First-principles data

Zn4Be3Se3Te4 [R3m, #160] / r2SCAN / electron effective mass m*: 0.17 m₀
C3H5NO2 [P-1, #2] / rVV10 / electron effective mass m*: 1.37 m₀
RbKSrCr2O8 [R3m, #160], biaxially strained by +3% in the (0001) plane / r2SCAN / strain energy per atom: 6.461 meV per atom / direction-averaged in-plane stress σ_ip (positive for tension): 2.130 GPa
MoP [P6_3/mmc, #194], +2% (0001) biaxial strain, out-of-plane dimension fixed / PBEsol / frequency of the lowest Γ-point optical mode (negative values denote imaginary frequencies): 166.8 cm-1
LaCoIn4 [Cmcm, #63] / LDA / electronic DOS in a window of about ±0.4 eV centered on the Fermi energy: 0.558 states/eV per atom
C20H10N2 [P-1] / rVV10 / frequency of the lowest Γ-point optical mode (negative values denote imaginary frequencies): 37.58 cm-1
ScHfAs [P4/nmm] / PBEsol / V/N: 19.3 Å3/atom
Ba2Au2Zn [C2/m, #12], biaxially strained by +0.8% in the (001) plane / PBEsol / electronic DOS in a window of about ±0.2 eV centered on the Fermi energy: 0.663 states/eV per atom / strain energy per atom: 0.555 meV per atom / direction-averaged in-plane stress σ_ip (positive for tension): 0.419 GPa
Mn5Pt [P-62m, #189] / SevenNet-l3i5 (machine-learned potential) / frequency of the lowest Γ-point optical mode (negative values denote imaginary frequencies): 85.56 cm-1
ZrO2 [Pbcn] / N12 / calculated lowest direct bandgap: 4.408 eV; vs experimental value: ZrO2 (monoclinic, P21/c): smallest direct gap = 5.3 eV (electron energy loss spectroscopy)
CrVZrN3 [P3m1, #156] / PBEsol / G_Hill: 158.6 GPa / Hill Young's modulus E_H: 399.3 GPa / C11: 492.0 GPa / C12: 165.9 GPa / C13: 187.3 GPa / C33: 422.9 GPa
SnTaMoS6 [P3m1, #156], at a pressure of 1.5 GPa / LDA / electronic DOS in a window of about ±0.2 eV centered on the Fermi energy: 0.337 states/eV per atom
Ag3TlTiS4 [P-43m, #215] / BEEF-vdW / bulk modulus K: 29 GPa
U2Ta [I4/mmm, #139] / MACE-MPA-0 (machine-learned potential) / frequency of the lowest Γ-point optical mode (negative values denote imaginary frequencies): -47.40 cm-1
ordered Zr0.75Ti0.25Se2 [Cmmm, #65], ε = +3% along [010], all other strain components zero / PBEsol / strain energy per atom: 9.988 meV per atom / uniaxial stress σ (positive in tension): 4.181 GPa
BeMnO2 [I-42d, #122] / r2SCAN (remark: not the ground state) / bulk modulus K: 164 GPa